crystal; symmetry; case; observed; method; volume [Å³/atom]
alpha-NiS; P6₃/mmc; [11̄00] axis strained uniaxially by -2.4%; unstrained NiS (P63/mmc): volume = 13.71 Å³/atom (300 K, diffraction); MACE-MPA-0 (machine-learned potential); 13.4
cubic Lu-In compound LuIn₃; Pm3̄m; -; volume = 23.59 Å³/atom (diffraction); PET-OMAD-S (machine-learned potential); 23.2
rock-salt TiC; Fm-3m; -1% uniaxial strain along [111]; unstrained TiC (Fm-3m): volume = 10.13 Å³/atom (diffraction); GGA-PBEsol; 9.8
3C-SiC; F-43m; +1% uniaxial strain along [110]; unstrained SiC (F-43m): volume = 10.35 Å³/atom (diffraction); PET-OMat-S (machine-learned potential); 10.5
hexagonal Ba-Al-Ga compound BaAlGa; P6̄m2; -; -; GGA-PBEsol; 28.8
KNa2CuO2; I4mm; -; -; r²SCAN; 16.7
cubic Li-Ru-Ga compound LiRuGa₂; Fm3̄m; -; volume = 14.03 Å³/atom (diffraction); GGA-PBEsol; 13.4
trigonal scandium aluminum gallium nitride (ScAlGaN₃); P3m1; -; -; PET-OMat-S+D3(BJ) (machine-learned potential); 9.7
rock-salt SSc; -; under an applied pressure of 8 GPa; SSc (Fm-3m) at ambient pressure: volume = 17.23 Å³/atom (diffraction); PW91; 16.5
cubic BAs; F-43m; -; volume = 13.63 Å³/atom (diffraction); PET-OMAD-S (machine-learned potential); 13.6
Mo3Cu; Pm-3m; -; -; vdW-DF2; 15.8
Rh2CuAl; P4/mmm; -; -; PET-OMAD-S (machine-learned potential); 12.7
rock-salt RbI; Fm-3m; -; volume = 49.21 Å³/atom (diffraction); GGA-PBEsol; 48.6
Nb2C; P-3m1; at 12 GPa; -; DFT-LDA; 13.0
δ′-NNb; -; -; volume = 10.55 Å³/atom (diffraction); r²SCAN; 10.7
AlB2-type MgB2; P6/mmm; -; volume = 9.68 Å³/atom (diffraction); r²SCAN; 9.5